Simulation summary

Crystal & Space group & Case & Theory & ΔH_f [eV/atom] & experiment \\
\hline
CsVN2 & Fd-3m, cubic & - & PBE & -0.76 & - \\
Ra3GeO5 & I4/mcm, tetragonal & treated as non-magnetic & r2SCAN & -2.61 & - \\
Ruddlesden-Popper K3Co2F7 & - & - & r2SCAN+U & -2.74 & - \\
AgSbP2 & I-42d, tetragonal & - & r2SCAN+rVV10 & 0.21 & - \\
NaCaSb & Pnma & - & PBE & -0.79 & - \\
NiSbO4 & I4_1md, tetragonal & - & r2SCAN & -1.33 & - \\
Tc5Si3 & I4/mcm, tetragonal & - & r2SCAN & -0.43 & - \\
NiMnO2 & R-3m & - & r2SCAN+U & -1.60 & - \\
TlSbB2O6 & Cc & - & r2SCAN & -1.98 & - \\
CaSnO3 & R-3 & - & r2SCAN+rVV10 & -2.56 & - \\
RaBa3Nb2O9 & P3 & - & PBEsol & -2.92 & - \\
B33 HfPt & Cmcm & - & PBE & -1.12 & formation enthalpy = -1.171 eV/atom (experimental value quoted from Gachon et al.) \\
PbMnO3 & R-3m, rhombohedral & - & r2SCAN+U & -1.65 & - \\
CsAuUTe3 & Cmcm & - & r2SCAN+rVV10 & -0.96 & - \\
Cs7PTe2 & P6_3/mmc, hexagonal & - & PBE & -0.67 & - \\
Ni(SCN)2 & C2/m, monoclinic & - & r2SCAN+rVV10 & 0.10 & formation enthalpy = 22.8 kcal/mol (298 K) \\
beta-Lu2Si2O7 & - & - & r2SCAN & -3.48 & - \\
Pr4MnFe3Si4 & P-4m2 & - & r2SCAN & -0.48 & - \\
InS & Pnnm & - & PBE & -0.52 & formation enthalpy = -33 kcal/mol (298 K) \\
Rb3CoF6 & Immm, orthorhombic & - & r2SCAN+U & -2.71 & - \\
CsLiCdTe2 & P4_2/mmc, tetragonal & - & r2SCAN & -1.08 & - \\
Sc7Mg3Zr2Si8 & P2/m & - & r2SCAN & -0.73 & - \\
PbU2O4Cl4 & P2_1/m, monoclinic & - & r2SCAN+rVV10 & -2.63 & - \\
Au2AlCrO4 & P-3m1, trigonal & - & r2SCAN+U & -1.86 & - \\
CsPbF3 & P63/mmc & - & HSE06 & -2.40 & - \\
K2B11C & P4mm, tetragonal & - & r2SCAN & -0.14 & - \\
Y3VBe2B12 & Pbam, orthorhombic & - & r2SCAN & -0.56 & - \\
LaBiN2 & C2/c, monoclinic & - & r2SCAN & -0.53 & - \\
Tl4Cr8O23(O2) & Cm & - & r2SCAN+U & -1.57 & - \\
TlAuSe & C2/m, monoclinic & - & r2SCAN+rVV10 & -0.25 & - \\
ZrPdAuZn & P4/nmm, tetragonal & - & PBE & -0.56 & - \\
Rb2LiScF6 & Fm-3m & - & r2SCAN+rVV10 & -3.65 & - \\